Simulation summary

the NbTi₂ZrN₄(112̄0) surface (R3m) (film thickness 6.1 Å) was studied in PBE, where its WF equals 3.12 eV. Within PBE+D3(BJ), a 2D sheet of Sn₃GeS₄Se₄ (P3m1) (1L nanosheet) is found to have a ΔH_f of -0.28 eV per atom. Within r2SCAN, a sheet of CrAsS4 (remark: not the ground state) is found to have an electron affinity (EA) of 5.49 eV. The Fe_Pd defect in Al₈Pd₄Th (C2/m) (1/8 substitution) was studied in r2SCAN, where its ΔE_sub equals 1.66 eV. Ga2Al2SiO8 (Cm) was studied in SevenNet-0+D3(BJ) (machine-learned potential), where its B_0 equals 170 GPa. Th₃Ge₂ (P4/mbm) was studied in PET-OMat-S (machine-learned potential), where its V/N equals 26.7 Å³/atom. When it is measured, the volume is 26.51 Å³/atom (diffraction). Within PBEsol, the neutral V_Al defect in AlTi₂N (Cmcm) (-0.5% biaxial strain in the (101̄0) plane of the ordered structure, 32-atom supercell) is found to have a D(E) averaged from about 0.4 eV below to about 0.4 eV above E_F of 0.542 states/eV per atom. Within PBE+D3(BJ), a sheet of VPBr (P63mc) (2 layers) is found to have a mean distance to the closest neighbouring atom of 2.424 Å, a thickness between the outermost atoms of 9.040 Å and a mean interlayer d-spacing of 5.901 Å. SnGeO4 (Pmn21) was studied in PBEsol, where its a equals 3.066 Å, its unit cell dimension b equals 9.231 Å, its lattice constant c equals 4.576 Å, its D_calc equals 6.548 g/cc, its mean distance to the closest neighbouring atom equals 1.941 Å and its shortest interatomic distance equals 1.885 Å. Within r2SCAN, the neutral V_O defect (site 8 of 11) in Ta₂O₅ (Cm) (42-atom host supercell) is found to have an average nearest-neighbor outward relaxation at the defect site of -0.043 Å and a displacement d_max of the most displaced host atom of 0.171 Å. The neutral Pt_Sn defect (site 2 of 2) in Sn₈AuPt (C2) (30-atom host supercell) was studied in PBEsol, where its D(E) averaged from about 0.4 eV below to about 0.4 eV above E_F equals 0.422 states/eV per atom. The (010) surface of Pb5SSe4 (Immm) (12.4 Å film) was studied in PBE, where its ionization potential (IP) equals 4.52 eV.